First-principles data

compound; symmetry; system; theory; result; observed
C15 Ir2Nd; -; -; optB88-vdW; formation energy -0.77 eV/atom; formation enthalpy = -202.8 kJ/mol, or -0.7006 eV/atom (powder, direct synthesis calorimetry)
AgPd(IO3)3; P-1; on the r2SCAN structure; an optimally tuned hybrid with spin-orbit coupling; calculated band gap 3.91 eV; -